Simulation summary

Crystal, Space group, Case, Functional, Calculated band-gap energy [eV], lab value
AlCsSe₂, No. 40, -, RS-DDH, 4.66, -
Ca4TeSeF4, Cmmm, "+3% biaxial strain in the (001) plane, other dimensions held", HSE06, 2.78, -
MoW₃, No. 65, -, HISS, 0.00, -
HfSn3O8, Pmmm, -, PBE0, 4.15, -
Cd₂TaTi, No. 123, -, GGA-PBEsol, 0.00, -
In₂GeSTe₂, No. 42, -, HSE06, 0.00, -
NiTe₂ (nickel ditelluride), No. 205, -, SCAN, 0.00, "NiTe2 (P-3m1): band gap 0 eV (a metal, no gap)"
Al₃NiRu₂, No. 123, -, GGA-PBEsol, 0.00, -
Mo₂W₃Ta₂, No. 166, -, HSE06, 0.00, -
K₂Sr₂AsPO₈, No. 38, at the lattice parameters of Sr₂Ag₂AsPO₈, DD-RSH-CAM+SOC, 8.73, -
AlBN₂, No. 7, uniaxial strain ε = +1% along [001], GW (G0W0 from HSE06), 4.43, -
MgPb₄S₅, No. 166, under 2 GPa, HISS, 0.76, -
AlGaScN₃, No. 44, -, revPBE0, 3.70, -
ZrBaAs₂O₈, No. 147, -, rMS-RPBEl, 4.24, -
AlSCl, No. 156, uniaxial strain ε = +0.5% along [1-100], revPBE0, 5.72, -
LiSb₃O₄Br₂, No. 38, -, HSE06, 2.43, -